compound & space group & case & method & result & measured \\
\hline
ordered Mg$_{0.5}$Cd$_{0.5}$O & R3m & +1.2% biaxial strain in the (0001) plane & PET-OMat-S (machine-learned potential) & mean phonon thermal conductivity κ$_{ph}$ at a temperature of 300 K 22.74 W/(m·K); κ$_{L}$ perpendicular to c at 300 K 26.02 W/(m·K); κ$_{ph}$ ∥ c at 300 K 16.18 W/(m·K); orientation-averaged phonon thermal conductivity at 300 K for isotopically pure material 24.44 W/(m·K) & - \\
Na1 Sb1 Te2 & R3m & - & r²SCAN & mean phonon thermal conductivity κ$_{ph}$ at a temperature of 300 K 0.983 W/(m·K); κ$_{L}$ perpendicular to c at 300 K 1.156 W/(m·K); κ$_{ph}$ ∥ c at 300 K 0.636 W/(m·K); orientation-averaged phonon thermal conductivity at 300 K for isotopically pure material 0.985 W/(m·K) & Na1 Sb1 Te2 (alloy, Fm-3m): thermal conductivity = 0.75 W/(m K) (300 K) \\
β-SbO$_{2}$ & C2/c & - & PET-OMat-S (machine-learned potential) & mean phonon thermal conductivity κ$_{ph}$ at a temperature of 300 K 6.669 W/(m·K); orientation-averaged phonon thermal conductivity at 300 K for isotopically pure material 6.687 W/(m·K) & - \\
ordered Mg$_{0.6}$Zn$_{0.4}$O & I4/mmm & - & PET-OMat-S (machine-learned potential) & mean phonon thermal conductivity κ$_{ph}$ at a temperature of 300 K 9.379 W/(m·K); κ$_{L}$ perpendicular to c at 300 K 10.30 W/(m·K); orientation-averaged phonon thermal conductivity at 300 K for isotopically pure material 9.532 W/(m·K) & - \\
ordered ZnS$_{0.6}$Se$_{0.4}$ & R3m & - & PET-MAD-S 1.6 (machine-learned potential) & mean phonon thermal conductivity κ$_{ph}$ at a temperature of 300 K 15.51 W/(m·K); κ$_{L}$ perpendicular to c at 300 K 17.17 W/(m·K); orientation-averaged phonon thermal conductivity at 300 K for isotopically pure material 16.26 W/(m·K) & - \\
As1 B4 P3 & P-43m & - & PET-OMat-S (machine-learned potential) & mean phonon thermal conductivity κ$_{ph}$ at a temperature of 300 K 284.4 W/(m·K); orientation-averaged phonon thermal conductivity at 300 K for isotopically pure material 299.6 W/(m·K) & - \\
Hf3 O8 Sn1 & P-43m & - & PET-OMat-S (machine-learned potential) & mean phonon thermal conductivity κ$_{ph}$ at a temperature of 300 K 2.858 W/(m·K); orientation-averaged phonon thermal conductivity at 300 K for isotopically pure material 2.861 W/(m·K) & - \\
Na1 S2 Y1 & R3m & - & r²SCAN & mean phonon thermal conductivity κ$_{ph}$ at a temperature of 300 K 4.092 W/(m·K); κ$_{L}$ perpendicular to c at 300 K 5.232 W/(m·K); κ$_{ph}$ ∥ c at 300 K 1.811 W/(m·K); orientation-averaged phonon thermal conductivity at 300 K for isotopically pure material 4.102 W/(m·K) & - \\